HfZrO₄ (HZO) in Cmmm, No. 65, biaxially strained by +1.5% in the (001) plane
functional: GGA-PBEsol
volume: 12.8 Å^3/atom

B2 WMo
functional: PET-MAD-S 1.6 (machine-learned potential)
volume: 15.9 Å^3/atom

WMoCSi in P3m1, No. 156
functional: GGA-PBE
volume: 12.7 Å^3/atom

Sb₂FeAlO₆ in C2/m, No. 12
functional: MACE-MPA-0 (machine-learned potential)
volume: 12.3 Å^3/atom

TaTi3Si4 in Pmmm, +1.5% biaxial strain in the (001) plane
functional: GGA-PBEsol
volume: 14.7 Å^3/atom

strontium bismuth tantalum oxide Sr₂BiTaO₆ in P4/mmm, No. 123
functional: r2SCAN meta-GGA
volume: 15.3 Å^3/atom

Hf₂PbSiO₈ in I4̄m2, No. 119
functional: MACE-MPA-0 (machine-learned potential)
volume: 12.6 Å^3/atom

TiCl₄ (titanium(IV) chloride) in P2/c, No. 13
functional: r2SCAN+D3(BJ)
volume: 24.5 Å^3/atom
observed: TiCl4 (P21/c): volume = 29.62 Å³/atom (150 K, diffraction)

zinc-blende AlAs in F-43m, +2.25% biaxial strain in the (001) plane
functional: r2SCAN meta-GGA
volume: 23.5 Å^3/atom
observed: unstrained AlAs (F-43m): volume = 22.67 Å³/atom (diffraction)

In₂SbBi in P4mm, No. 99, biaxially strained by -1.2% in the (110) plane
functional: PBE+D3(BJ)
volume: 28.1 Å^3/atom

intermetallic Ti₃Co₂Al₂ in C2/m, No. 12
functional: GGA-PBEsol
volume: 13.7 Å^3/atom

scandium indium nitride Sc₃InN₄ in P2₁/m, No. 11, ε_[100] = +1.5%, uniaxial
functional: SevenNet-l3i5+D3(BJ) (machine-learned potential)
volume: 11.7 Å^3/atom

ZrTiSi4 in F222
functional: GGA-PBEsol
volume: 15.1 Å^3/atom

Hg3Zn5O8 in Pm
functional: MACE-MPA-0+D3(BJ) (machine-learned potential)
volume: 14.1 Å^3/atom

CdZnW2O8 in P2, -3% biaxial strain in the (001) plane
functional: GGA-PBEsol
volume: 11.4 Å^3/atom

β-PdCu, at 6 GPa
functional: EAM (force field)
volume: 13.1 Å^3/atom
observed: PdCu (Pm-3m) at ambient pressure: volume = 13.34 Å³/atom (diffraction)